Calculated properties

V$_5$W$_2$Cr in I4/mmm, tetragonal, pressure: 12 GPa
functional: PBEsol
volume: 12.8 Å³ per atom

In$_4$Pd$_2$GaAl in P$\bar{6}$m2, hexagonal
functional: r2SCAN
volume: 20.5 Å³ per atom

As2Se3 in Pnma
functional: r²SCAN+D3(BJ)
volume: 24.7 Å³ per atom
experiment: As2Se3 (P21/c): volume = 25.62 Å³/atom (diffraction)

Cd$_3$HgTe$_4$ in Pm$\bar{3}$m, cubic
functional: r²SCAN+D3(BJ)
density of states within about 0.2 eV of the Fermi level: 0.375 states/eV per atom

α-N in Pa-3, +0.75% shear strain between [001] and [110]
functional: HSE06+D3(BJ)
calculated band gap: 9.43 eV
experiment: N2 (Pa-3): optical gap = 8.5 eV (film, 6 K, VUV absorption)

NbNi$_2$Si$_2$ in I4/mmm, tetragonal
functional: PBEsol
bulk modulus: 209 GPa

VMo$_2$Si$_2$C$_5$ in P3m1, trigonal
functional: r2SCAN
reflectance at 589 nm: 40.93 %
refractive index at 589 nm: 2.328
extinction coefficient at 589 nm: 2.165
refractive index at 193 nm: 1.865
extinction coefficient at 193 nm: 1.875

HfCuGa in P$\bar{6}$2m, hexagonal
functional: HSE06
volume: 16.1 Å³ per atom